[HSE06 hybrid DFT] BiCdO3 (R3): calculated band gap = 1.8 eV
[HSE06 hybrid DFT] dolomite-type BaSn(BO3)2: calculated band gap = 5.7 eV
[HSE06+D3] As2Se3 (P2_1/c): calculated band gap = 1.7 eV [observed: band gap = 1.85 eV]
[r2SCAN meta-GGA] CaAgIn4 (Cmcm): calculated band gap = 0.0 eV
[r2SCAN meta-GGA] Fe7Ni3 (P4/mmm): calculated band gap = 0.0 eV
[r2SCAN meta-GGA] HfS2 (P-3m1): calculated band gap = 1.6 eV [observed: band gap = 1.96 eV]
[HSE06 hybrid DFT] 4H-ZnS (P63mc): calculated band gap = 3.3 eV [observed: band gap = 3.85 eV (4H)]
[r2SCAN meta-GGA] DyCu3Mn4O12 (Im-3) (remark: 4f levels left out): calculated band gap = 0.0 eV
[HSE06 hybrid DFT] Cu2ScSe3 (C2/m): calculated band gap = 0.0 eV
[HSE06 hybrid DFT] MnTaO4 (P-1): calculated band gap = 3.0 eV
[r²SCANh] NaCaBe2(BO3)2F (Cc): calculated band gap = 6.8 eV
[r²SCAN+rVV10] AgAlSnS4 (I-4): calculated band gap = 2.1 eV
[vdW-DF3-opt2] IrTe2 (P-3m1): calculated band gap = 0.0 eV [observed: IrTe2 (C2/m): band gap = 0 eV (a metal, no gap)]
[DD-r²SCANH] CaCo2O4 (Pnma): calculated band gap = 3.3 eV
[evGW0] orthorhombic ZnSiN2 (Pna2_1): calculated band gap = 5.5 eV
[r²SCAN+rVV10] HfZr3O8 (P1): calculated band gap = 4.4 eV
[r²SCAN+rVV10] Pb5ZrTi4O15 (Cmm2): calculated band gap = 2.2 eV
[HSE06 hybrid DFT] CsAuSiS3 (C2/m): calculated band gap = 2.9 eV
[an optimally tuned hybrid with spin-orbit coupling] orthorhombic MgGeN2 (Pna21): calculated band gap = 4.7 eV [observed: MgGeN2 (Pna21): band gap = 4.28 eV (film, optical transmittance)]
[r2SCAN meta-GGA] LaAu (Cmcm): calculated band gap = 0.0 eV
[HSE06 hybrid DFT] Ba3CeTe7 (Imm2): calculated band gap = 0.8 eV
[HSE06 hybrid DFT] spinel CuIn5S8: calculated band gap = 1.2 eV [observed: CuIn5S8 (alloy, Fd-3m): band gap = 1.3 eV (optical absorption)]
[DD-r²SCANH with spin-orbit coupling] rock-salt BaO: calculated band gap = 4.3 eV [observed: band gap = 3.8 eV (cubic, 300 K)]
[HSE06 hybrid DFT] BaIn2Te4 (Cccm): calculated band gap = 1.8 eV
[HSE06 hybrid DFT] X2-Sc2SiO5 (C2/c): calculated band gap = 6.4 eV
[HSE06 hybrid DFT] Mo3As2O12 (P2_1/c): calculated band gap = 4.3 eV
[r2SCAN meta-GGA] Sc4CoPd3 (Im-3m): calculated band gap = 0.0 eV
[HSE06 hybrid DFT] beta-CrAsO4: calculated band gap = 4.3 eV
[r2SCAN meta-GGA] V3CP (Cmcm): calculated band gap = 0.0 eV
[r2SCAN meta-GGA] LiPtAl2 (Fm-3m): calculated band gap = 0.0 eV
[evGW0] MgZrN2 (I4_1/amd): calculated band gap = 1.7 eV
[r²SCANh] wolframite-type InTaO4: calculated band gap = 5.2 eV